ZnC4N2H4I2 (P21/m): calculated and measured properties

Volume: calculated: r2SCAN+rVV10 16.4 Å³/atom | measured: 16.81 Å³/atom (170 K, diffraction)